With GGA-PBEsol, we obtain for MgZnO2 (R-3m) a volume per atom of 10 A^3/atom.

Calculations on ZnAgF3 (Cmcm, no. 63) (at 16 GPa) with MACE-MPA-0 (machine-learned potential) yield a volume per atom of 11 A^3/atom. In the lab, ZnAgF3 (Pm-3m) at ambient pressure shows a volume of 11.77 Å³/atom (diffraction).

With AM05, we obtain for beta-CuPd a volume per atom of 13 A^3/atom. When CuPd (Pm-3m) is measured, the volume is 13.34 Å³/atom (diffraction).

Calculations on PtPdNiSi (Pmc21) with RPBE yield a volume per atom of 14 A^3/atom.

Calculations on Ti3SrBa2O9 (Cmmm, no. 65) (+1.2% uniaxial strain along [100]) with GGA-PBEsol yield a volume per atom of 12 A^3/atom.

Calculations on GeZr4O10 (I4/mmm) (at 12 GPa) with r2SCAN+rVV10 yield a volume per atom of 10 A^3/atom.

Calculations on LaScO3 (lanthanum scandate) (R-3c, no. 167) (at 2 GPa) with PET-OMAD-S (machine-learned potential) yield a volume per atom of 13 A^3/atom. When LaScO3 (Pnma) at ambient pressure is measured, the volume is 13.31 Å³/atom (diffraction).

With GGA-PBE, we obtain for t-tellurium a volume per atom of 35 A^3/atom. When it is measured, the volume is 34.00 Å³/atom (diffraction).